DFT results

Q: What does HSE06 with spin–orbit coupling give for mobile holes (h⁺) in LiIn(IO3)4 (P-1)?
A: The maximum power factor divided by relaxation time at 300 K is 5.9 ×10¹⁰ W/(m K² s), the maximum power factor divided by relaxation time at 600 K is 9.8 ×10¹⁰ W/(m K² s) and the maximum power factor divided by relaxation time at 900 K is 13 ×10¹⁰ W/(m K² s).

Q: What does DFT-r2SCAN give for Ti3AlC2 (P63/mmc) (at 300 K) (remark: metallic, and in good metals electrons carry most of the heat; the lattice part leaves out scattering by electrons, so may be too high)?
A: The electronic thermal conductivity LσT at 300 K (Wiedemann–Franz) is 43 W m-1 K-1, the phonon thermal conductivity along the a axis is 42 W m-1 K-1, the b-direction phonon thermal conductivity kph is 42 W m-1 K-1 and the κL along c is 18 W m-1 K-1.
When Ti3AlC2 (P63/mmc) is measured, the thermal conductivity is 40 W/(m K) (hexagonal MAX phase, ceramic, 298 K) and the thermal conductivity is 14.6 W/(m K) (ceramic, along c).

Task: estimate the r2SCAN+rVV10 result for K2SiP2 (Ibam) (remark: without LO-TO splitting).
Answer: ω_max(Γ) 489 cm^-1

Q: What does DFT-r2SCAN give for BP (R-3m) (at T = 300 K)?
A: The phonon thermal conductivity along the a axis is 380 W m-1 K-1, the b-direction phonon thermal conductivity kph is 380 W m-1 K-1 and the κL along c is 320 W m-1 K-1.
When BP (F-43m) is measured, the thermal conductivity is 490 W/(m K) (295 K, time-domain thermoreflectance). When BP (zincblende, F-43m) is measured, the thermal conductivity is 4.6 W/(cm K).

Q: What does r2SCAN+U give for BaSrFe4O8 (P-31m) (at 300 K)?
A: The frequency at 50% cumulative lattice thermal conductivity for 100 nm grains is 90 cm^-1 and the frequency at 90% cumulative lattice thermal conductivity for 100 nm grains is 278 cm^-1.

Task: estimate the HSE06 with spin–orbit coupling result for BiSbTe (Pnma).
Answer: intrinsic S at 300 K -17 μV/K, intrinsic S at 600 K -20 μV/K and intrinsic S at 900 K -36 μV/K

Q: What does r2SCAN+U give for Sr6YCr(BO3)6 (R-3)?
A: The average on-site force constant of Sr is 117 N/m, the average on-site force constant of Y is 241 N/m, the average on-site force constant of Cr is 374 N/m, the average on-site force constant of B is 618 N/m and the average on-site force constant of O is 304 N/m.

Q: What does DFT-HSE06 give for AgZnVO4 (I-4)?
A: The optical dielectric constant is 3.53, the index of refraction is 1.88, the birefringence is 0.078, the sub-bandgap reflectance is 0.093 and the optical polarizability is 11.7 Å³ per formula unit.

Task: estimate the r2SCAN+rVV10 result for molybdenite (MoS2) (P6_3/mmc).
Answer: √⟨u²⟩ per Cartesian component for Mo at 0 K 0.032 Å and √⟨u²⟩ per Cartesian component for S at 0 K 0.045 Å

Task: estimate the r2SCAN+U result for Mg2TaVO6 (R3) (at T = 600 K).
Answer: lattice thermal conductivity along the a axis within a single 100 nm grain 2.9 W m-1 K-1, κL along b in a single 100 nm grain 2.9 W m-1 K-1 and lattice thermal conductivity along the c axis within a single 100 nm grain 2.5 W m-1 K-1

Q: What does r2SCAN with spin–orbit coupling give for mobile electrons in CaCu2S2 (P-3m1)?
A: The absolute Seebeck coefficient S(T = 900 K) at doping level N = 1e+18 cm⁻³ is -482 μV/K, the absolute Seebeck coefficient S(T = 900 K) at doping level N = 1e+19 cm⁻³ is -292 μV/K, the absolute Seebeck coefficient S(T = 900 K) at doping level N = 1e+20 cm⁻³ is -166 μV/K and the absolute Seebeck coefficient S(T = 900 K) at doping level N = 1e+21 cm⁻³ is -146 μV/K.

Task: estimate the r2SCAN+U result for ZnNiAl4O8 (R3m) (at T = 600 K).
Answer: heat-carrier mean free path (median) 2.5 nm, median group velocity of heat-carrying phonons 4.0 km/s and median phonon lifetime (heat-carrying modes) 0.67 ps